Calculated properties

Cd2SeTe (P3m1) by DFT (LDA) -> volume per atom 30.5 A^3/atom
hafnium disulfide (R-3m) by r²SCAN+D3(BJ) -> volume per atom 22.9 A^3/atom
Ti4Zn (I4/mmm) by AM05 -> volume per atom 16.0 A^3/atom
Rb2ZnSe2 (Ibam) by MACE-MPA-0+D3(BJ) (machine-learned potential) -> volume per atom 31.3 A^3/atom
ordered Hf0.5Zr0.5S2 (C2/m), -3% uniaxial deformation along [010] by rev-vdW-DF2 -> volume per atom 22.5 A^3/atom
anti-ThCr2Si2-type Gd2BiO2, (001) plane strained biaxially by +2% by DFT-r2SCAN -> volume per atom 21.4 A^3/atom
C2FNO (P-1) by HSE06+D3 -> volume per atom 15.8 A^3/atom
Ba2CuAgGe6 (Amm2) by DFT (LDA) -> volume per atom 20.9 A^3/atom
ordered ScAuSn0.75Ge0.25 (P-43m) by DFT-r2SCAN -> volume per atom 21.9 A^3/atom
LaScCo4Ni2C2 (I4/mmm) by DFT-HSE06 -> volume per atom 11.8 A^3/atom
SbO2At (Cmcm), -1% biaxial strain in the (001) plane by optB88-vdW (remark: doubtful: it relaxed to a cell whose proportions differ from the given one's by over 8%) -> volume per atom 23.4 A^3/atom
CaAg3Ga2 (Cmmm) by PET-OMAD-S (machine-learned potential) -> volume per atom 18.9 A^3/atom
ordered In0.4Al0.6P0.8As0.2 (R3m) by PET-OMAD-S (machine-learned potential) -> volume per atom 22.8 A^3/atom
ZrRhCuSn (F-43m) by DFT-r2SCAN -> volume per atom 16.7 A^3/atom
Al2AsSb (P-4m2) by DFT-PBEsol -> volume per atom 26.0 A^3/atom
ordered Ta0.75Nb0.25Se2 (R-3m) by HSE06+D3(BJ) -> volume per atom 20.6 A^3/atom
CaSnS2 (P4/mmm) by SCAN -> volume per atom 23.8 A^3/atom
Sr3Lu4O9 (R3) by mBEEF -> volume per atom 15.5 A^3/atom
KO (P-62m) by DFT-PBEsol -> volume per atom 17.7 A^3/atom [measured: KO (Cmce): volume 19.10 Å³/atom (diffraction)]
NbRu7 (P-6m2) by SevenNet-0 (machine-learned potential) -> volume per atom 14.5 A^3/atom
ScAs3Se6 (R3m) by r²SCAN+D3(BJ) -> volume per atom 23.1 A^3/atom
cobalt aluminide (P6/mmm) by EAM (force field) -> volume per atom 16.2 A^3/atom
half-Heusler YPdSb, (001) plane strained biaxially by -2.4% by DFT-PBEsol -> volume per atom 22.4 A^3/atom
In4BAs2PSb2 (Cm) by DFT-r2SCAN -> volume per atom 26.8 A^3/atom